Within HSE06, tetragonal AgZn2InTe4 [I-42m, #121] is found to have a computed largest energy gap near the Fermi level of 1.469 eV and a computed energy gap between occupied and unoccupied states of 1.469 eV.

The neutral oxygen interstitial in orthorhombic RbCa2Cl5 [Immm, #71] (32-atom supercell) was studied in HSE06, where its computed largest energy gap near the Fermi level equals 5.896 eV and its computed energy gap between occupied and unoccupied states equals 5.896 eV.

Tellurium replacing bismuth in orthorhombic Cs2AuBi [Cmcm, #63] (1 of 8 replaced) was studied in LDA, where its computed largest energy gap near the Fermi level equals 0.465 eV and its computed energy gap between occupied and unoccupied states equals 0.000 eV.

Within HSEsol, triclinic In3Al3P2Sb4 [P1, #1] is found to have a computed largest energy gap near the Fermi level of 0.538 eV and a computed energy gap between occupied and unoccupied states of 0.538 eV.

Within HSE06, arsenic replacing sulfur in orthorhombic Ag2CdSnS2Se2 [Fmm2, #42] (1 of 8 replaced) is found to have a computed largest energy gap near the Fermi level of 0.492 eV and a computed energy gap between occupied and unoccupied states of 0.000 eV.

Sulfur replacing chlorine in monoclinic AgBi2Se3Cl [P2_1/m, #11] (1 of 4 replaced) was studied in PBEsol, where its computed largest energy gap near the Fermi level equals 0.510 eV and its computed energy gap between occupied and unoccupied states equals 0.000 eV.

Within HSE06, bromine replacing selenium in tetragonal CuIn2AsSe2 [I-4m2, #119] (1 of 10 replaced) is found to have a computed largest energy gap near the Fermi level of 0.411 eV and a computed energy gap between occupied and unoccupied states of 0.000 eV.

Within r2SCAN+rVV10, oxygen replacing fluorine in rhombohedral KPF6 (potassium hexafluorophosphate) [R-3, #148] (O doping level: 16.7%) is found to have a computed largest energy gap near the Fermi level of 5.235 eV and a computed energy gap between occupied and unoccupied states of 1.866 eV.

Within RS-DDH, NaScP2S6 [Fdd2] is found to have a computed largest energy gap near the Fermi level of 4.563 eV and a computed energy gap between occupied and unoccupied states of 4.563 eV.

monoclinic ZrPtSe4 [C2/m, #12] was studied in HSE06+D3(BJ), where its computed largest energy gap near the Fermi level equals 0.701 eV and its computed energy gap between occupied and unoccupied states equals 0.701 eV.

Within HSE06, monoclinic Ga2AlSb3 [Cc, #9] is found to have a computed largest energy gap near the Fermi level of 1.237 eV and a computed energy gap between occupied and unoccupied states of 1.237 eV.

1T-TiS2 [P-3m1] was studied in HSE06, where its computed largest energy gap near the Fermi level equals 0.617 eV and its computed energy gap between occupied and unoccupied states equals 0.617 eV. Measurements on it find a band gap of 0.3 eV (CdI2 type, single crystal).

rhombohedral CdRhF6 [R-3, #148] was studied in HSE06 (remark: doubtful), where its computed largest energy gap near the Fermi level equals 2.202 eV.

The neutral tellurium self-interstitial in rhombohedral CsLuTe2 [R-3m, #166] (28-atom supercell) was studied in r2SCAN+D4, where its computed largest energy gap near the Fermi level equals 1.832 eV and its computed energy gap between occupied and unoccupied states equals 1.832 eV.

Within r2SCAN+D3(BJ), germanium replacing arsenic (site 1 of 2) in tetragonal Ba8AgAs5 [I-4, #82] (Ge doping level: 20%) is found to have a computed largest energy gap near the Fermi level of 0.463 eV and a computed energy gap between occupied and unoccupied states of 0.000 eV.

Within LDA, a neutral vacancy on the arsenic sublattice in monoclinic Cd3AsI3 [Pm, #6] (28-atom supercell) is found to have a computed largest energy gap near the Fermi level of 0.937 eV and a computed energy gap between occupied and unoccupied states of 0.000 eV.

Within HSE06, rhombohedral BaSrSe2O8 [R-3, #148] is found to have a computed largest energy gap near the Fermi level of 6.148 eV and a computed energy gap between occupied and unoccupied states of 6.148 eV.

A neutral vacancy on the fluorine sublattice in rhombohedral AgVF6 [R-3, #148] (32-atom supercell) was studied in HSE06 (remark: doubtful), where its computed largest energy gap near the Fermi level equals 1.704 eV.

Within PBEsol+U, trigonal BaInVF6 [P3m1, #156] is found to have a computed largest energy gap near the Fermi level of 2.147 eV and a computed energy gap between occupied and unoccupied states of 2.147 eV.

Germanium replacing oxygen (site 3 of 3) in orthorhombic BaNb2O6 (barium metaniobate) [Pbam, #55] (Ge doping level: 8.33%) was studied in HSE06, where its computed largest energy gap near the Fermi level equals 1.372 eV and its computed energy gap between occupied and unoccupied states equals 0.000 eV. When undoped BaNb2O6 (C2221) is measured, the band gap is 3.77 eV (powder, diffuse reflectance).

Within HSE06, rhombohedral Mg2Cd3S4Te [R3m, #160] is found to have a computed largest energy gap near the Fermi level of 1.260 eV and a computed energy gap between occupied and unoccupied states of 1.260 eV.

Within HSE06, germanium replacing tantalum in B-tantala [C2/c, #15] (1 of 8 replaced) is found to have a computed largest energy gap near the Fermi level of 2.429 eV, a computed energy gap between occupied and unoccupied states of 2.217 eV, a total magnetization of the cell of 1 μ_B and a maximum local spin moment of 0.814 μ_B. In the lab, Ta2O5 (phase not stated) shows a band gap of 4.0 eV (n-type).

A sheet of Mg2SeI2 was studied in N12-SX, where its computed largest energy gap near the Fermi level equals 3.579 eV and its computed energy gap between occupied and unoccupied states equals 3.579 eV.

A neutral vacancy on the tellurium sublattice (site 2 of 3) in trigonal Cd2STe [P3m1, #156] (36-atom supercell) was studied in M06-2X, where its computed largest energy gap near the Fermi level equals 3.225 eV and its computed energy gap between occupied and unoccupied states equals 3.225 eV.